DFT results

When BeAg2SnSe4 (I-4) is calculated with r2SCAN, the lattice constant a is 5.992 Å, the lattice constant c is 10.92 Å, the density is 5.584 g/cm³, the mean distance to the nearest neighbour is 2.387 Å and the shortest distance between two atoms is 2.244 Å.

When a neutral As-on-Bi antisite defect in Rh2AsBi (P21/c) (32-atom supercell) is calculated with BEEF-vdW, the density of states within about 0.4 eV of the Fermi level is 0.558 states/eV per atom.

When the (101) face of L10 VPt (11.0 Å thick) is calculated with MEAM (force field), the surface energy is 2.34 J/m².

We ran HSE06 on the (10-10) surface of YScPt (P-62m) (6.1 Å film) and found that its density of states within about 0.2 eV of the Fermi level is 1.008 states/eV per atom.

We ran LDA on the (10-10) face of Zr3Ir2RhAl3 (P-62m) (18.3 Å thick) (remark: doubtful: it includes the strain energy of another functional's geometry) and found that its surface energy is 2.32 J/m².

We ran HSE06 on a neutral H interstitial in β-potassium silyl (40-atom supercell) and found that its calculated widest gap near the Fermi level is 1.129 eV, its calculated gap between filled and empty levels is 1.129 eV, its net spin moment of the cell is 1 μB and its largest spin moment on one atom is 0.102 μB.

We ran HSE06 on Mg4SnSb (P4/mmm) (remark: doubtful: it includes the strain energy of another functional's geometry) and found that its energy of formation is -0.24 eV per atom.

We ran r2SCAN on MgTiNi2Sb2 (I-42d) and found that its energy of formation is -0.62 eV per atom.

When the neutral Mn vacancy (site 2 of 5) in TaMn3 (P3m1) (36-atom simulation cell, Ta-rich chemical potentials) is calculated with r2SCAN (remark: not the ground state; doubtful: the cells may be in different spin or electronic states, so their differences needn't come from the stated change), the defect formation energy is 1.74 eV.

We ran WC on the (0001) surface of Rh3Ga2Al2 (R-3m) (13.5 Å film) and found that its density of states within about 0.2 eV of the Fermi level is 0.502 states/eV per atom.

We ran LAK on Fe3Ge (Pm-3m) and found that its density of states within about 0.4 eV of the Fermi level is 0.406 states/eV per atom, its spin polarisation near the Fermi level is -12.17 % and its largest spin moment on one atom is 2.803 μB. Measurements on Fe3Ge (Pm-3m) find an ordered moment of 2.2 μB (for Fe, by magnetisation measurements).

When a neutral Zn interstitial in Sr4Zn3Ge (Pmm2) (pure-element reservoirs, 32-atom supercell) is calculated with PBEsol, the defect formation energy is 0.59 eV.

When a B-on-C substitution in a sheet of LiCN4H2O (sublattice concentration 1/4) is calculated with r2SCAN, the net spin moment of the cell is 1 μB and the largest spin moment on one atom is 0.104 μB.

When a Hg-on-Zn substitution in beta-zinc molybdenum oxide (sublattice concentration 1/4) is calculated with HSE06 (remark: doubtful: it relaxed to a cell whose proportions differ from the given one's by over 8%), the calculated widest gap near the Fermi level is 3.448 eV and the calculated gap between filled and empty levels is 3.448 eV. In experiments on ZnMoO4 (P2/c), the optical gap is 3.17 eV (at an unstated temperature, by optical absorption, on a powder of microcrystals).

When a Ru-on-Fe substitution in SrSc2FeO6 (R-3) (sublattice concentration 1/4) is calculated with r2SCAN, the spin polarisation near the Fermi level is 94.74 %.

When Hf2ZrIr9 (P4/mmm) is calculated with PET-OMat-S (machine-learned potential), the shear modulus (Hill average) is 155.9 GPa, the Young's modulus (Hill average) is 391.8 GPa, the elastic constant C11 is 410.3 GPa, the elastic constant C12 is 196.0 GPa, the elastic constant C13 is 196.5 GPa and the elastic constant C33 is 411.3 GPa.

We ran r2SCAN on the (001) surface of TiGeO4 (P21/c) (4.9 Å film) and found that its calculated band gap is 2.83 eV.

When the (100) face of NbW2Mo3 (Cmmm) (9.0 Å thick) is calculated with HSE12s+SOC, the work function is 4.69 eV.

When the (100) face of TiAl5 (C2/m) (11.7 Å thick) is calculated with r2SCAN, the density of states within about 0.2 eV of the Fermi level is 0.657 states/eV per atom.

When the (110) face of NaTl2AlF6 (Fm-3m) (11.7 Å thick) is calculated with r2SCAN, the ionization potential is 7.04 eV.

We ran HSE06 on Ca3Sn2PbHg3O6Cl6 (Cm) and found that its mean distance from Pb to its 3 nearest neighbours is 2.404 Å and its mean distance from Sn to its 3 nearest neighbours is 2.183 Å.

When a (100) thin film of RuIr2Co (~8 Å slab cut parallel to the {110} planes of the tetragonal parent structure) is calculated with HISS, the net moment is 1.17 μB per atom.

When La4PtSeTe2 (Imma) is calculated with PBEsol, the volume is 30.1 Å³ per atom.

We ran PBEsol on the (110) face of CaSc4Pd5 (P4/mmm) (7.0 Å thick) and found that its density of states within about 0.2 eV of the Fermi level is 0.626 states/eV per atom.